First-principles data

| Crystal | Space group | System | Theory | Remark | Result | measured |
|---|---|---|---|---|---|---|
| cubic RbCdF3 | Pm-3m | - | DFT-PBE | - | cell volume per atom 18.2 Å3/atom | - |
| monoclinic GeN₈Sn₅ | Pm, monoclinic | - | PET-OMat-S+D3(BJ) (machine-learned potential) | without LO-TO splitting | top zone-centre optical mode 794 1/cm | - |
| orthorhombic Co₃Fe₂Pt₃ | Fmmm, orthorhombic | - | DFT-PBEsol | - | computed energy band gap 0.00 eV | - |
| Hg4TeSe3 | P-43m | - | PET-OMat-S (machine-learned potential) | without LO-TO splitting | top zone-centre optical mode 146 1/cm | - |
| 4H-Ge | P63/mmc | +2% biaxial strain in the (0001) plane, other dimensions held | Tersoff (force field) | - | lowest zone-center optical phonon frequency (negative if imaginary) 72.93 1/cm | - |
| tetragonal Fe₂GdSi₂ | I4/mmm, tetragonal | with the lattice vectors of GdRu₂Si₂ | DFT-PBEsol | - | magnetic moment 1.41 μB/atom | - |
| Nowotny–Juza LiNZn | - | (110)-plane biaxial strain: +1.6% | DFT-PBE | - | computed minimum direct band gap 0.558 eV | unstrained LiNZn (F-43m): band gap = 1.91 eV (at an unstated temperature) |
| trigonal Au₂Ga₂Se₃Te | P3m1, trigonal | - | PBE+D3(BJ) | - | crystal density 6.964 g/cm3; average nearest-neighbor distance 2.523 Å; cell length a 4.016 Å; lattice constant c 15.33 Å; mean Au-site bond distance (CN = 4) 2.594 Å | - |
| 2H-SSeW | - | (0001)-plane biaxial strain: -2% | DFT-r2SCAN | - | hole conductivity effective mass (directional harmonic mean) 0.768 m₀ | - |
| orthorhombic Si₄TiVW₂ | Pmm2, orthorhombic | - | rVV10 | - | average DOS within approximately ±0.2 eV of the Fermi level 0.557 states/eV per atom | - |
| orthorhombic Cr₃Fe₃Ge₂ | Amm2, orthorhombic | - | SevenNet-l3i5 (machine-learned potential) | - | K0 185 GPa | - |
| tetragonal Fe₂Ni₅Pt₃ | P4/mmm, tetragonal | - | DFT-PBE | - | formation energy -0.03 eV per atom | - |